DFT results

1. CoNiCu2 (space group Cm): PBE ΔE_f 0.1 eV atom⁻¹
2. CdZnSSe (space group P3m1), -1% biaxial strain in the (0001) plane, indexed on the ordered cell: PBE unit cell dimension a 4.079 Å, length of lattice vector c 6.812 Å
3. ordered Ga0.5In1.5O3 (space group Pm): PBE+D3(BJ) theoretical band gap 0.9 eV
4. Ti2PtNiSi2(010) (space group P2_1/m), 7.4 Å slab: PBE mean density of states in a window of roughly ±0.2 eV centred on E_F 0.835 states/eV per atom
5. ordered Mg0.5Zn0.5Se (space group R3m): RPBE hole effective mass m_h* harmonically averaged over directions 0.340 m_0
6. Heusler MnNi2Sb: LDA mean density of states in a window of roughly ±0.2 eV centred on E_F 0.553 states/eV per atom, mean Fermi velocity ⟨v_F⟩ 4.444 10⁵ m/s, spin polarization near the Fermi level -11.03 %, largest atomic spin magnetic moment 3.763 μB
7. ordered ZnSe0.4Te0.6 (space group F222), substitutional I impurity at the Te site (site 1 of 2), substituted fraction x = 1/9: PET-MAD-S 1.6 (machine-learned potential) ΔE_sub 0.5 eV
8. Na2K2H3Cl (space group I4/mmm): PBE (remark: doubtful: it includes the strain energy of another functional's geometry) energy of mixing ΔE_mix (reference states: NaKCl2 and NaKH2, both in space group P4/mmm) 40.98 meV per atom
9. AlB2-type VB2 (space group P6/mmm), (11-20) surface, 7.5 Å film: r²SCAN mean density of states in a window of roughly ±0.2 eV centred on E_F 0.323 states/eV per atom
10. Mn3Al (space group Fm-3m): LDA (remark: not the ground state; doubtful: the run may have ended in a false, metastable or unconverged electronic or spin state) mean density of states in a window of roughly ±0.2 eV centred on E_F 1.540 states/eV per atom, mean Fermi velocity ⟨v_F⟩ 1.727 10⁵ m/s, spin polarization near the Fermi level 24.46 %, largest atomic spin magnetic moment 0.623 μB
11. Rb4IrAuC4 (space group P-3m1), (11-20) surface, 8.3 Å film: HSE06@PBE (remark: doubtful: the k-mesh, or the interpolation on it, may be too coarse) theoretical band gap 0.8 eV
12. FeSi-type rhodium monogermanide(001), 9.7 Å slab: PBEsol theoretical band gap 0.0 eV; vs observed: bulk RhGe (P213): band gap 0 eV (metallic, no gap)
13. CsKH2F4 (space group I422): PBEsol volume per atom 16 Å³/atom
14. SrAlInS4 (space group Ama2): WC effective mass of electrons 0.34 m_0
15. CuScSe2 (space group I-42d), substitutional Cd impurity at the Sc site, Cd doping level: 25%: PBE theoretical largest energy gap near the Fermi level 1.310 eV, theoretical energy gap between occupied and unoccupied states 0.000 eV
16. ordered Mg0.5Zn0.5O (space group P3m1), neutral Zn vacancy, 36 atoms per supercell: PBEsol mean outward NN displacement Δr around the defect 0.285 Å, largest displacement magnitude among host-lattice atoms 0.623 Å